Calculated properties

Compound	Symmetry	Case	Method	Remark	Result	expt.
orthorhombic Ac2GeO5	Pnma	(001) surface	DFT-r2SCAN	-	γ_surf 0.76 J m⁻²	-
alpha-Mg2C3	-	-	derived from first-order quasi-harmonic phonons in HSE06 (with r2SCAN's k-mesh correction)	-	thermoelastic relaxation strength at room temperature (HSE06) 7.30 parts per thousand	-
monoclinic AsSe2	P21	-	derived from AMSET without the carriers' screening of phonons (r2SCAN's bands fitted to HSE06's, with spin-orbit coupling), and from the phonons' Boltzmann equation (r2SCAN+rVV10)	-	p-type zT_max at 600 K with κ_lat extrapolated from 300 K 0.795	-
orthorhombic CsLa2AgS4	Cmcm	-	the Bethe-Salpeter equation for an X-ray absorption spectrum (on r2SCAN's bands)	at one of S's 3 sites	X-ray absorption cross section at the first maximum of the sulfur K edge from the Bethe–Salpeter equation 0.20 Mb	-
orthorhombic Ti3SiO	Cmcm	-	DFT-r2SCAN	-	line resistivity at 8 nm linewidth and 300 K (square cross-section, r2SCAN with any spin-orbit coupling correction) 35.8 micro-ohm cm; electron transport relaxation time τtr at room temperature (Drude model, r2SCAN, incl. any SOC correction) 17.3 fs; Ziman resistivity ρe-ph at T = 77 K (r²SCAN plus SOC correction, if any) 2.30 micro-ohm cm; r2SCAN plasma frequency 3.07 eV; d ln ρe-ph/dT at room temperature (r2SCAN, SOC-corrected where applicable) 0.425 % per K; ratio of worst-direction to best-direction resistivity in r2SCAN, after any SOC correction 2.64	-
CuAl2-type Ta2Ni	I4/mcm	-	r2SCAN+rVV10	-	cell volume per atom 15.3 Å3/atom	volume 15.69 Å³/atom (diffraction)
cubic PdIn	Pm-3m	-	r2SCAN, with independent particles	-	k_film(193 nm) 2.10; optical constant n of the film at a wavelength of 193 nm 1.75; thickness needed to block 193 nm light to OD 3 51 nm	-
tetragonal AgInGeSe4	I-4	-	HSE06+D3	-	computed energy gap 1.93 eV	AgInGeSe4 (tetragonal): band gap 1.58 eV